Simulation summary

Formula & Space group & Functional & Remark & Volume per atom [Å³/atom] & lab value \\
\hline
CdZn4SSe4 & Imm2, #44 & PBEsol & - & 22.8 & - \\
rhombohedral Sb & - & PET-MAD-S 1.6 (machine-learned potential) & - & 31.7 & volume = 29.99 Å³/atom (78 K, diffraction) \\
EuGe2-type CaSi2 & - & MACE-MPA-0 (machine-learned potential) & - & 21.2 & volume = 22.25 Å³/atom (diffraction) \\
MgSn & Pmmn & LDA & - & 23.1 & - \\
HfZrSi2O8 & C222, #21 & SevenNet-0 (machine-learned potential) & - & 11.8 & - \\
greenockite (CdS) & - & PBE & - & 26.2 & volume = 25.12 Å³/atom (diffraction) \\
cubic SrF2 & - & SevenNet-0 (machine-learned potential) & - & 16.8 & volume = 15.54 Å³/atom (diffraction) \\
cubic BaSnO3 & Pm-3m, #221 & r2SCAN & - & 14.1 & volume = 13.87 Å³/atom (diffraction) \\
TaNb3O10 & Pm & SevenNet-0+D3(BJ) (machine-learned potential) & doubtful: it relaxed to a cell whose proportions differ from the given one's by over 8% & 16.9 & - \\
Sr2ZrTiO6 & Fm-3m, #225 & PBEsol & - & 12.9 & - \\
rock-salt KF & - & PET-OMAD-S (machine-learned potential) & - & 18.7 & volume = 19.11 Å³/atom (diffraction) \\
PtPdSi2 & Pmc21 & PBE & - & 15.2 & - \\